Simulation summary

According to PBE, Mo3Co2C [P4132] has a volume of 12.5 Å³/atom.
At the optB88-vdW level, Nb₅N₆ [P6₃/mcm, No. 193] (remark: doubtful) shows a density of states within about 0.4 eV of the Fermi level of 0.289 states/eV per atom.
At the PBE level, BiAgK₂ [Cmcm, No. 63] (-0.75% uniaxial strain along [100]) shows a longest distance from Bi to its first shell of neighbours of 2.821 Å and a mean transverse strain of 0.105 %.
At the HSE06@PBE level, an isolated sheet of Sb₄SSe₂Te₃ (remark: doubtful) shows an ionization energy of 5.46 eV.
At the r2SCAN level, LaSn2NbO6 [P4/mmm] (remark: doubtful: the gap is so narrow that the bands may be crossed or inverted) shows a calculated band gap of 0.12 eV.
At the PBEsol level, SnSi₂O₆ [C222, No. 21] shows a hole mass (harmonic mean over directions) of 1.963 m_e.
At the PBEsol level, α-quartz GeO₂ [P3₁21, No. 152] shows a volume of 13.6 Å³/atom. In experiments on it, the volume is 13.54 Å³/atom (298 K, diffraction).
According to PBE, ordered Zr₀.₅Ti₀.₅S₂ [Pmmn, No. 59] has a hole mass (harmonic mean over directions) of 0.362 m_e.